Computed values

TaAs (I41md), (100) surface, 3.4 Å film / DFT-PBE / ionization potential (IP): 4.90 eV
rhombohedral MoS2, two-dimensional (2D) nanosheet, thickness 1 layer / PBE0@PBE / ionization potential (IP): 6.43 eV [expt.: MoS2 (2H monolayer, P63/mmc): ionisation energy 6.02 eV (monolayer, UPS)]
Cd2ZnTe3 (P3m1), (11-20) surface, 4.6 Å film / DFT-PBE / ionization potential (IP): 5.43 eV
BiSbSe3, sheet / DFT-PBE / ionization potential (IP): 5.64 eV
ilmenite-type MnNiO3, (0001) face, film 18.2 angstroms in thickness / DFT-PBE (remark: not the ground state; doubtful) / ionization potential (IP): 5.00 eV
orthorhombic LiSi2N3 (Cmc21, No. 36), (1 1 0) face, film 13.8 angstroms in thickness / HSE06@PBE / ionization potential (IP): 6.44 eV
Mg2SnZn3S3Se3 (P31m), (10-10) surface, 18.1 Å film / HSE06@PBE / ionization potential (IP): 5.20 eV
zinc-blende SiGe, (1 1 0) face, 9.8 Å slab, dangling bonds saturated with H / DFT (LDA) / ionization potential (IP): 4.61 eV
monoclinic WMoTe4 (C2/m, No. 12), two-dimensional (2D) nanosheet, thickness 1 layer / RPBE / ionization potential (IP): 4.66 eV
SnSiS2Se2, two-dimensional (2D) nanosheet / DFT-r2SCAN (remark: doubtful) / ionization potential (IP): 6.32 eV
orthorhombic BiSeCl (Pnma, No. 62), (0 0 1) face, film 11.2 angstroms in thickness / HSE06@PBE / ionization potential (IP): 6.38 eV
BaSrF4 (R-3m), (11-20) surface, 6.4 Å film / DFT (LDA) / ionization potential (IP): 6.17 eV
CuInTe2 (I-42d), (110) surface, 4.4 Å film / DFT-HSE06 / ionization potential (IP): 5.33 eV
trigonal Pb2SnSe3 (P-3m1, No. 164), (11-20) face, film 8.5 angstroms in thickness / r2SCAN+rVV10 / ionization potential (IP): 4.51 eV
HgZnTe2 (R3m), (11-20) surface, 4.4 Å film / DFT (LDA) / ionization potential (IP): 5.33 eV
wurtzite MgTe (P63mc, No. 186), (10-10) face, film 15.8 angstroms in thickness / DFT-PBEsol / ionization potential (IP): 5.88 eV